DFT results

Q: What does DFT-PBEsol give for MgCd2HgSe4 [I-42m]?
A: The volume is 27.8 Å3/atom.

Q: What does DFT-PBEsol give for tetragonal Y-Pt-Sn compound Y2Pt2Sn [P4/mbm]?
A: The volume is 21.3 Å3/atom.

Task: estimate the PET-MAD-S 1.6 (machine-learned potential) result for orthorhombic Hf2S2TeSe [Imm2].
Answer: volume 26.1 Å3/atom

Q: What does MACE-MPA-0 (machine-learned potential) give for tetragonal W-Ir-Rh-Ni compound W2IrRhNi8 [P-4m2]?
A: The volume is 12.0 Å3/atom.

Task: estimate the EAM (force field) result for Co2NiCu2 [I4mm].
Answer: volume 11.3 Å3/atom

Q: What does DFT-r2SCAN give for Cr2Co2NiPt3 [Fmmm] (remark: doubtful: the cell isn't fully relaxed)?
A: The volume is 13.4 Å3/atom.

Q: What does DFT-r2SCAN give for tetragonal Ti-Zn-Al compound Ti5Zn4Al [P4/mmm]?
A: The volume is 15.5 Å3/atom.

Task: estimate the r²SCAN+SOC result for hexagonal Rh-Al compound RhAl2 [P-62m].
Answer: volume 14.3 Å3/atom

Q: What does PET-MAD-S 1.6 (machine-learned potential) give for monoclinic In2Ga3AlP4Sb2 [Cm]?
A: The volume is 24.8 Å3/atom.

Task: estimate the DFT-PBEsol result for trigonal Pd-Au-Ni-Sn compound PdAuNiSn2 [P3m1].
Answer: volume 18.1 Å3/atom

Task: estimate the DFT-PBEsol result for rhombohedral indium nickel oxide InNiO3 [R3c].
Answer: volume 10.4 Å3/atom

Q: What does SevenNet-0 (machine-learned potential) give for orthorhombic titanium molybdenum germanide Ti2MoGe6 [C222]?
A: The volume is 15.8 Å3/atom.

Task: estimate the PET-OMat-S (machine-learned potential) result for monoclinic hafnium molybdenum silicide Hf2Mo3Si4 [P2_1/c].
Answer: volume 15.6 Å3/atom

Task: estimate the r²SCAN+D3(BJ)-ATM result for orthorhombic Sc-Zr-Zn compound ScZrZn3 [Cmcm].
Answer: volume 17.6 Å3/atom

Task: estimate the PET-OMat-S (machine-learned potential) result for monoclinic Mn-Fe-Co-Ni compound MnFeCo2Ni6 [P2_1/m].
Answer: volume 11.1 Å3/atom

As measured, GeSe (Pnma) has a volume of 22.57 Å³/atom (diffraction).
Task: estimate the r²SCAN+rVV10 result for rock-salt GeSe [Fm-3m].
Answer: volume 21.7 Å3/atom

Q: What does DFT-r2SCAN give for tetragonal Hg2PoTe [P4/mmm]?
A: The volume is 29.4 Å3/atom.

Q: What does DFT-r2SCAN give for AuGaS2 [Cc]?
A: The volume is 21.9 Å3/atom.

Q: What does DFT-r2SCAN give for orthorhombic Ru-Rh compound Ru3Rh [Imm2]?
A: The volume is 13.5 Å3/atom.

In experiments on LaGaO3 (Pnma), the volume is 11.74 Å³/atom (diffraction).
Task: estimate the DFT-HSE06 result for orthorhombic lanthanum gallium oxide LaGaO3 [Imma].
Answer: volume 11.8 Å3/atom

Task: estimate the DFT-r2SCAN result for orthorhombic La-Ag-Cu compound La2AgCu [Pmc2_1].
Answer: volume 26.7 Å3/atom

Q: What does DFT-PBEsol give for CrW5Pt2 [P-4m2]?
A: The volume is 15.0 Å3/atom.

Task: estimate the DFT-PBEsol result for orthorhombic Cu-Au-In compound Cu3Au3In2 [Pmmm].
Answer: volume 15.8 Å3/atom

Q: What does r²SCAN+rVV10+SOC give for NbCoGe [Pnma]?
A: The volume is 13.8 Å3/atom.